Ti₃AlC (Pm3̄m), under biaxial strain of -1.5% in the (001) plane by r2SCAN+rVV10 → volume 14.1 Å³ per atom
fluorite ceria, under biaxial strain of -1% in the (001) plane by r²SCAN → calculated smallest direct gap 2.297 eV [measured: unstrained CeO2 (cubic fluorite, Fm-3m): smallest direct gap 3.27 eV (powder, UV-vis absorption)]